First-principles data

At the r²SCAN level, SrHf15O31 (strontium hafnium oxide) in P1, no. 1 shows a net magnetic moment of 0.00 μB/atom. At the r²SCAN level, CrZr31O15N33 in P1, no. 1 shows a shear modulus of 95 GPa and a Young's modulus of 247 GPa. According to r²SCAN, Ca2Ge3O8 in R-3c, no. 167 has a shear modulus of 73 GPa and a Young's modulus of 184 GPa. At the r²SCAN level, Ca2AgO2Cl in R-3m, no. 166 shows a shear modulus of 24 GPa and a Young's modulus of 64 GPa. At the r²SCAN level, Fe4CoSb4 (iron cobalt antimonide) in I4/m, no. 87 shows a bulk modulus of 64 GPa. According to r2SCAN+rVV10, Mg4SnAs4 (magnesium tin arsenide) in Pnma, no. 62 has a net magnetic moment of 0.00 μB/atom. According to r2SCANh, RbCd26S26F in Fm-3m, no. 225 has a density of 5.83 g/cm³ and an energy above competing phases of 127 meV/atom. According to r²SCAN, Sr16Bi7PdPtSc7O48 in P1, no. 1 has a density of 6.47 g/cm³, an energy above competing phases of 6 meV/atom and a cohesive energy of 5.28 eV/atom. According to r²SCAN, Ba6Mg2MnThMo2O18 in Immm, no. 71 has a bulk modulus of 132 GPa. According to r2SCAN+rVV10, the (10-1) face of YSnF7 (yttrium tin fluoride) in P21, no. 4 (against: CdTe) (remark: the crystal distorts in a learned potential) has a semilocal ionisation energy of 10.56 eV and a semilocal electron affinity of 4.82 eV. According to r²SCAN, TcFe2Pd5 intermetallic in I4/mmm, no. 139 has a density of 10.73 g/cm³, an energy above competing phases of 159 meV/atom, a cohesive energy of 4.50 eV/atom and a states at Fermi level of 0.70 per eV per atom. At the r²SCAN level, SrMgSi2O6 in C2/c shows a density of 3.81 g/cm³, an energy above competing phases of -8 meV/atom and a cohesive energy of 6.15 eV/atom. At the r²SCAN level, Nd6Y6B5I49 in C2, no. 5 shows a formation energy of -1.22 eV/atom. According to r²SCAN, NbPt2 intermetallic in Immm, no. 71 has a density of 16.90 g/cm³, an energy above competing phases of -46 meV/atom, a cohesive energy of 6.70 eV/atom and a states at Fermi level of 0.53 per eV per atom. According to r2SCAN+U, CuV2O6 in P21/c has a density of 4.15 g/cm³ and an energy above competing phases of 8 meV/atom. At the r²SCAN level, Sr7HgTa32O88 (strontium mercury tantalum oxide) in C2, no. 5 shows a volume of 13.1 Å³/atom. According to r²SCAN, KTa4Si8N16 in P-6m2, no. 187 has a net magnetic moment of 0.00 μB/atom. According to r2SCAN+rVV10, CsScSe2 (cesium scandium selenide) in P63/mmc, no. 194 has a volume of 28.7 Å³/atom. According to HSE06, as a correction to r2SCAN, the (01-12) face of AgAlF6 (silver aluminum fluoride) in R-3, no. 148 (atoms: as cut) has an ionisation energy by HSE06 of 11.71 eV and an electron affinity by HSE06 of 8.83 eV. At the r2SCAN+rVV10 level, AcNb2Te (actinium niobium telluride) in P4/mmm, no. 123 (nonmagnetic calculation) shows a density of 8.29 g/cm³, a cohesive energy of 5.52 eV/atom and a states at Fermi level of 0.743 per eV per atom. At the r2SCAN+rVV10 level, ZnCl2 in P21/c shows a formation energy of -1.42 eV/atom. Experimentally, ZnCl2 (Pna21) has a formation enthalpy of -415.1 kJ/mol (at 298 K). At the r2SCAN+rVV10 level, KGaTi2O6 (potassium gallium titanium oxide) in C2/c, no. 15 shows a volume of 12.9 Å³/atom. According to r²SCAN, Bi2O2Se in I4/mmm has a volume of 18.6 Å³/atom. In experiments on it, the volume is 18.49 Å³/atom (diffraction). According to r²SCAN, the (021) face of LaPa3N4 (lanthanum protactinium nitride) in Cmmm, no. 65 has a surface energy of 1.49 J/m2.